With AM05, we obtain for Rb2ReF6 (P-3m1) a highest spin moment of any atom of 2.299 μ_B.

Calculations on Ge2MnSe4 (C2/m) (spins parallel) with HSE06 hybrid DFT yield a highest spin moment of any atom of 3.975 μ_B.

Calculations on ordered PtZrMo0.5W0.5S6 (C2) with TASK yield a highest spin moment of any atom of 2.119 μ_B.

Calculations on ordered Hf0.5Ti0.5Br3 (P-31m) with DFT (PBEsol) (remark: doubtful: the k-mesh, or the interpolation on it, may be too coarse) yield a highest spin moment of any atom of 0.460 μ_B.

Calculations on CrSeSO8 (Cm) with rev-vdW-DF2 yield a highest spin moment of any atom of 2.061 μ_B.

With DFT (PBEsol), we obtain for Cs2MnF5 (P4/mmm) (+0.5% biaxial strain in the (001) plane) (remark: not the ground state) a highest spin moment of any atom of 3.643 μ_B, a MCA energy (positive for easy-axis anisotropy) of 0.130 meV/atom, a magnetocrystalline anisotropy energy density (positive for an easy axis) of 0.981 MJ/m³, an orbital magnetic moment of the most magnetic element of -0.033 μ_B, a strain energy per atom of -0.114 meV/atom and a mean in-plane normal stress in the tension-positive convention of 0.179 GPa.

Calculations on CuTa2O6 (P42/mnm) with DFT (PBEsol) yield a highest spin moment of any atom of 0.615 μ_B.

With HSE06 hybrid DFT, we obtain for Hf2ZrVSe8 (C2/m) a highest spin moment of any atom of 1.762 μ_B.

With r2SCAN meta-GGA, we obtain for HgCoC4N4Se4 (I-4) a highest spin moment of any atom of 2.547 μ_B.

With r2SCAN meta-GGA, we obtain for Co2PtNi (Amm2) (-4.5% biaxial strain in the (100) plane, other dimensions held) a highest spin moment of any atom of 1.952 μ_B.

With LDA+U, we obtain for MgVO3 (Cmcm) a highest spin moment of any atom of 1.050 μ_B.

Calculations on KCdCrBr6 (P312) (+0.5% biaxial strain in the (0001) plane) with SCAN yield a highest spin moment of any atom of 2.963 μ_B.

Calculations on Cs2RhCl5 (P4/mmm) with HSE06 hybrid DFT yield a highest spin moment of any atom of 0.001 μ_B.

With LAK, we obtain for ScVTa2O8 (P2) a highest spin moment of any atom of 1.838 μ_B.

Calculations on VPt2S6 (R-3) (spins alternating (10-10) planes) with HSE06 hybrid DFT yield a highest spin moment of any atom of 1.077 μ_B.

Calculations on C6H16CoN10O8 (P-1) (+3.6% biaxial strain in the (001) plane) with rVV10 yield a highest spin moment of any atom of 2.599 μ_B, a strain energy per atom of 2.511 meV/atom and a mean in-plane normal stress in the tension-positive convention of 1.201 GPa.

With mBJ, we obtain for monoclinic FeNbO4 (P2/c) (-1% biaxial strain in the (001) plane) a highest spin moment of any atom of 4.159 μ_B.

Calculations on Gd2Si2O7 (C2/m) with HSE06 hybrid DFT yield a highest spin moment of any atom of 6.871 μ_B.

With LAK, we obtain for Mg4MnCd3S4Te4 (Cm) (+4.5% uniaxial strain along [010], other dimensions held) a highest spin moment of any atom of 4.452 μ_B.

With WC, we obtain for ilmenite NiTiO3 (R-3) (at 8 GPa) a highest spin moment of any atom of 1.510 μ_B. When NiTiO3 (trigonal, R-3) at ambient pressure is measured, the ordered moment is 2.2 μB (for Ni, 4.2 K).

Calculations on Cs2FeF6 (P-3m1) (spins ferromagnetic) with HSE06 hybrid DFT yield a highest spin moment of any atom of 3.637 μ_B.

With r²SCAN+SOC, we obtain for GdSH (P4/nmm) a highest spin moment of any atom of 6.739 μ_B and a magnitude of the largest atomic orbital magnetic moment of 0.005 μ_B.

With DFT (PBEsol), we obtain for GdHO2 (P21/m) a highest spin moment of any atom of 6.792 μ_B.

With r2SCAN meta-GGA, we obtain for Ca2MnO3 (Immm) (+3.6% uniaxial strain along [010], other dimensions held) a highest spin moment of any atom of 4.505 μ_B, a strain energy per atom of 9.839 meV/atom and a σ_uniaxial (tensile > 0) of 6.666 GPa.

With HSE03, we obtain for layered LiCrO2 (R-3m) (+0.8% uniaxial strain along [0001]) (remark: not the ground state) a highest spin moment of any atom of 2.869 μ_B. Experimentally, unstrained LiCrO2 (R-3m) has an ordered moment of 2.68 μB (for Cr, give or take 0.13).

Calculations on D019 WCo3 (P63/mmc) with DFT-LDA (remark: doubtful: the smearing may have much effect on the result) yield a highest spin moment of any atom of 0.000 μ_B.

With PBEsol+U, we obtain for ordered Mg0.5Zn0.5VO3 (Amm2) (spins parallel) a highest spin moment of any atom of 0.744 μ_B.

With HSE06 hybrid DFT, we obtain for KGdTe4 (P4/nbm) a highest spin moment of any atom of 7.099 μ_B.

Calculations on Ti2Nb2CrN5 (R3m) with HISS yield a highest spin moment of any atom of 2.517 μ_B.

Calculations on InNiF3 (Pm-3m) with DFT-LDA yield a highest spin moment of any atom of 1.516 μ_B.

With HSE06 hybrid DFT, we obtain for WV2O6 (P42/mnm) a highest spin moment of any atom of 1.627 μ_B. Experiment gives it an ordered moment of 0.9 μB (for V, neutron powder diffraction).

With rev-vdW-DF2, we obtain for MnGeO2 (Cmc21) a highest spin moment of any atom of 4.114 μ_B.